## Cs3 H5 Mn1 [#140], neutral Li interstitial, 36-atom supercell, referenced to the pure elements
PBEsol results
E_form: 0.18 eV

## Sc2GeSb2Te7 [P-3m1], As substituting for Te (next to 3 Sc), 1 in 21
r²SCAN+rVV10 results
lattice parameter a: 4.185 angstrom
unit cell dimension c: 23.78 angstrom
average distance from the dopant site to its 3 nearest neighbors: 2.587 angstrom
relative change in mean atomic volume: -2.451 %

## In2 Mo1 O8 Te1 [#65], (100) surface, 10.1-Å-thick slab
r²SCAN+SOC results
workfunction: 6.80 eV

## Cd7HgS7Se [Cm], neutral S vacancy (site 4 of 5), 32-atom cell, from the pure elements
PBEsol results
E_form: 2.67 eV

## Co3 Ni1 [#221]
LDA results
remark: doubtful
average Fermi velocity: 2.813 10⁵ m/s

## Br2 S2 Zr1 [#12], freestanding sheet, 3-layer-thick film
r²SCAN+D3(BJ) results
E_vac − E_CBM: 4.59 eV

## Mg4 O11 Se1 Si4 [#1], dopant pair: middle
LAK results
remark: doubtful: the cells may differ in a second way, such as a distortion that only some of them made, so their differences needn't come from the stated change
calculated widest gap in the density of states around EF: 3.435 eV

## Cd2 Se3 Te1 Zn2 [#6], Tl at the Cd position (next to 4 Se), 12.5% Tl doping
r2SCAN results
M_tot per cell: 0.926 Bohr magnetons
largest local magnetic moment (spin contribution): 0.178 Bohr magnetons

## Ca2Al2O5 [Ima2], Ru substituting for Al (4-fold site), 1 in 8
SevenNet-0 (machine-learned potential) results
energy of substitution: 7.32 eV

## Au1 Ga2 Se4 [#111], Si at the Ga position, 1-in-8 replacement
HSE06 results
energy of substitution: 0.03 eV

## Al1 Cu4 Sc1 [#216], Ga at the Al position, 1-in-4 replacement
GAM results
energy of substitution: -0.33 eV

## Au1 Nb6 Rh1 [#200]
r2SCAN results
lattice parameter a: 5.181 angstrom

## Al3 Ga1 Rh4 [#123], Au at the Rh position, 1-in-16 replacement
r²SCAN+SOC results
remark: doubtful: it includes the strain energy of another functional's geometry
energy of substitution: 2.37 eV

## germanium oxide [#12], (001) surface, 10.5-Å-thick slab
HSE06 results
calculated smallest direct gap: 4.675 eV
experimental value: bulk GeO2 (rutile, P42/mnm): band gap = 4.68 eV (10 K, optical absorption)

## potassium hexafluorophosphate [#148], (11-20) surface, 11.0-Å-thick slab
HSE06 results
remark: doubtful
valence band maximum below the vacuum level: 10.84 eV

## CdZnS2 [Pmc21]
r²SCAN+D3(BJ)-ATM results
mean atomic volume: 22.1 Å3/atom

## Al2 Ni2 Y1 [#139], (100) surface, 5.9-Å-thick slab
PET-OMat-S (machine-learned potential) results
γ_surf: 1.46 J m-2

## calciotantite (CaTa4O11), Hf at the Ta position (site 2 of 2), 1-in-8 replacement
PBEsol results
remark: doubtful: the moment doesn't fit the electron count, so bands are partly filled on this k-mesh
M_tot per cell: 0.777 Bohr magnetons
largest local magnetic moment (spin contribution): 0.085 Bohr magnetons

## Ge2 Si1 Sn3 [#25], Al at the Si position (site 1 of 2), 1-in-4 replacement
LDA results
density of states N(E) averaged over approximately EF ± 0.4 eV: 0.189 states/eV per atom

## Ba2CoPtO6 [I4/mmm]
WC results
remark: not the ground state
density of states N(E) averaged over approximately EF ± 0.4 eV: 0.622 states/eV per atom
electron spin polarization in an energy window around EF: -67.09 %
largest local magnetic moment (spin contribution): 2.750 Bohr magnetons

## Ge2 Ni1 Ti1 [#129], (100) surface, 5.5-Å-thick slab
LDA results
workfunction: 4.75 eV

## Be1 O1 Se1 [#198]
HSE06 results
mass per unit volume: 5.073 g/cm³
mean nearest-neighbour (NN) spacing: 1.910 angstrom
lattice parameter a: 5.144 angstrom
avg. NN distance (O): 1.843 angstrom
avg. NN distance (Se): 1.843 angstrom

## Ag3 S4 Zr1 [#215]
MVS results
density of states N(E) averaged over approximately EF ± 0.4 eV: 0.703 states/eV per atom

## Ba3Sr2Pt, (100) film, about 9 Å thick (on the ordered crystal's own axes), with Ca for the outermost Ba
r2SCAN results
workfunction: 2.80 eV